Calculated properties

Compound, Symmetry, Case, Theory, Remark, Mean atomic volume [A^3/atom], measured
cubic Cs2AgInCl6, -, -, DFT-LDA, -, 26, "volume = 28.68 Å³/atom (213 K, diffraction)"
L12 AlCu3, "Pm-3m, No. 221", -, DFT (PBE), -, 12, -
orthorhombic OsB2, "Pmmn, No. 59", (010) in-plane biaxial strain of -1.2%, DFT (PBE), -, 9, unstrained OsB2 (Pmmn): volume = 9.18 Å³/atom (diffraction)
cubic YNiSb, "F-43m, No. 216", (001) in-plane biaxial strain of +1.2%, DFT (PBEsol), -, 21, unstrained YNiSb (F-43m): volume = 20.96 Å³/atom (diffraction)
cubic ordered In0.75Al0.25Sb, "P-43m, No. 215", -, DFT-LDA, -, 32, -
trigonal HfZr2CN2, "P3m1, No. 156", -, PET-OMAD-S (machine-learned potential), -, 12, -
ScAlN2, P4/mmm, -0.5% uniaxial strain along [110], DFT (PBEsol), -, 10, -
face-centered cubic Pt, -, (001) in-plane biaxial strain of +1.5%, DFT (PBE), -, 16, unstrained Pt (Fm-3m): volume = 15.09 Å³/atom (diffraction)
Zr2As2S, P-3m1, -, DFT (PBEsol), -, 21, -
antiperovskite Ti3InC, -, -, DFT-LDA, -, 14, -
CaGe, Cmcm, -, DFT (PBE), -, 25, -
wurtzite GaN, -, uniaxially strained by -1% along [0001], GFN1-xTB (tight binding), -, 13, unstrained GaN (P63mc): volume = 11.52 Å³/atom (diffraction)
delafossite CuGaO2, -, -, DFT-LDA, -, 11, volume = 11.32 Å³/atom (diffraction)
trigonal BaAlGeH, "P3m1, No. 156", -, PET-OMAD-S (machine-learned potential), -, 21, "volume = 21.32 Å³/atom (300 K, diffraction)"
niggliite (PtSn), -, -, CHGNet 0.3.0 (machine-learned potential), doubtful: it relaxed to a cell whose proportions differ from the given one's by over 8%, 21, volume = 19.91 Å³/atom (diffraction)
hexagonal PtCu3, "P-6m2, No. 187", -, DFT (PBE), -, 13, -
sinoite (Si2N2O), -, at p = 3 GPa, DFT-LDA, -, 11, Si2N2O (Cmc21) at ambient pressure: volume = 11.81 Å³/atom (diffraction)
cubic Hg2Ge, "Fm-3m, No. 225", -, DFT (PBE), -, 26, -
HfZrGeSi, P4/mmm, -, r2SCAN meta-GGA, -, 20, -
antifluorite Na2S, Fm-3m, -, r2SCAN meta-GGA, -, 23, volume = 23.39 Å³/atom (diffraction)
HfSiC2, P-4m2, -3% uniaxial strain along [100], PET-OMat-S+D3(BJ) (machine-learned potential), -, 13, -
B3 ZnO, -, -, PBE+D3, -, 12, "ZnO (P63mc): volume = 11.90 Å³/atom (293 K, diffraction)"
InGa2AlP4, I-42m, -, GFN1-xTB (tight binding), -, 23, -
cubic YB6, "Pm-3m, No. 221", (001) in-plane biaxial strain of +1.5%, DFT (PBEsol), -, 10, -
cubic ScPb3Se4, "Pm-3m, No. 221", -, DFT (PBEsol), -, 27, -
B2 YAu, -, -, PET-OMAD-S (machine-learned potential), -, 22, volume = 22.54 Å³/atom (diffraction)
rock-salt ScBi, Fm-3m, -, DFT-LDA, -, 25, -
rock-salt RbBr, "Fm-3m, No. 225", -, DFT (PBE), -, 43, volume = 40.65 Å³/atom (diffraction)
cubic CaSnF6, "Fm-3m, No. 225", -, DFT (PBEsol), -, 19, -
Cd2TeS, P-4m2, -, DFT-LDA, -, 28, -
hexagonal NaInO2, "P63/mmc, No. 194", -, DFT (PBE), -, 16, -
cubic ordered K2Se0.25S0.75, "Pm-3m, No. 221", -, PET-OMAD-S (machine-learned potential), -, 34, -